In experiments on ErP (Fm-3m), a = 5.595 Å and the density is 7.472 g/cm³ (X-ray). We ran PBEsol on cubic ErP (erbium phosphide) (space group Fm-3m) (remark: not the ground state) and found that its lattice constant a is 5.555 Å, its density is 7.683 g/cm³, its mean distance to the nearest neighbour is 2.777 Å and its shortest distance between two atoms is 2.777 Å.
Measurements on MgGeO3 (R-3) find a = 4.936, c = 13.76 Å (ilmenite) and a density of 4.97 g/cm³ (ilmenite). When ilmenite-type MgGeO3 is calculated with PBEsol, the lattice constant a is 4.962 Å, the lattice constant c is 13.76 Å, the density is 4.923 g/cm³, the mean distance to the nearest neighbour is 1.902 Å and the mean distance from Ge to its 6 nearest neighbours is 1.916 Å.
We ran PBE on tetragonal Ru-Al compound RuAl2 (space group I4/mmm) and found that its lattice constant a is 3.154 Å and its lattice constant c is 8.455 Å.
We ran PBE+D3(BJ) on rhombohedral Ga2TeSe (space group R3m) and found that its lattice constant a is 3.938 Å, its lattice constant c is 24.30 Å, its density is 5.280 g/cm³, its mean distance to the nearest neighbour is 2.512 Å and its mean spacing of the layers is 8.101 Å.
In experiments on MoP2 (Cmc21), a = 3.145, b = 11.184, c = 4.984 Å (X-ray powder diffraction, on the paper's own axes). When orthorhombic MoP2 (molybdenum phosphide) (space group Cmc2_1) is calculated with PBE, the lattice constant a is 3.159 Å, the lattice constant b is 11.23 Å and the lattice constant c is 5.008 Å.
When a copper-for-zinc substitution (site 1 of 2) in rhombohedral MgZn2S3 (magnesium zinc sulfide) (space group R3m) (on 1 of 8 sublattice sites) is calculated with PBEsol, the lattice constant a is 3.823 Å, the lattice constant c is 28.48 Å, the mean distance from the doped site to its 4 nearest neighbours is 2.290 Å and the change in volume per atom is -1.029 %.
When Ni substituting for Pd in FePd (space group R-3m) (1 in 16) is calculated with PBE, the lattice constant a is 2.703 Å, the lattice constant c is 13.02 Å, the mean distance from the doped site to its 12 nearest neighbours is 2.647 Å and the change in volume per atom is -1.090 %.
We ran PBE on Sr2HfZrO6 (space group I4/m) and found that its lattice constant a is 5.797 Å, its lattice constant c is 8.364 Å, its density is 6.391 g/cm³, its mean distance to the nearest neighbour is 2.197 Å and its shortest distance between two atoms is 2.082 Å.